Within PBEsol, fcc iridium (Fm-3m) is found to have an average DOS within approximately ±0.2 eV of the Fermi level of 0.887 states/eV per atom, an average Fermi velocity of 8.103 10⁵ m/s, a shear modulus (VRH average) of 242.3 GPa, a Hill-averaged Young's modulus of 601.5 GPa, an elastic stiffness coefficient c11 of 646.5 GPa and an elastic stiffness coefficient c12 of 258.1 GPa. Experimentally, it has a shear modulus of 220 GPa (298 K), a Young's modulus of 530 GPa (fcc, approximate), a C11 of 596 GPa (0 K) and a C12 of 242 GPa (single crystal, 300 K).
Ta2Nb4C3 (Cm) was studied in MACE-MPA-0 (machine-learned potential), where its θD from elastic constants equals 431.3 K.
Within rSCAN, Ni4GePt (P-6m2) is found to have an average DOS within approximately ±0.2 eV of the Fermi level of 1.173 states/eV per atom.
ordered Na0.5Li0.5NiO2 (C2/m) was studied in PET-OMat-S (machine-learned potential), where its volume equals 9.5 Å³/atom.
Within PBEsol, ordered Ba0.5Sr0.5TiO3 (Pm) (biaxial ε∥ = +0.8%, (100) plane) is found to have a lattice constant a of 3.924 Å, a unit cell dimension b of 3.962 Å, a unit-cell edge length c of 7.976 Å, a crystal density of 5.580 g/cm3, a mean NN distance of 2.069 Å and a distance from titanium to the closest atom in its first coordination shell of 1.835 Å.
Within GFN1-xTB (tight binding), Ge3Si13 (Cm) (+1.6% biaxial strain in the (001) plane, other dimensions held) is found to have a hole conductivity effective mass (directional harmonic mean) of 0.278 m_e, an elastic strain energy of 6.445 meV atom⁻¹ and an average of the two in-plane principal stresses (tension taken as positive) of 2.747 GPa.
Within PBE, ordered In0.25Ga0.25Al0.5P (Pm) (+4.5% shear, axes [001] and [100]) is found to have an elastic strain energy of 4.936 meV atom⁻¹ and a τ_shear of 1.587 GPa.
Within MACE-MPA-0 (machine-learned potential), ZrNbN2 (Imma) is found to have a heat of formation of -1.34 eV/atom.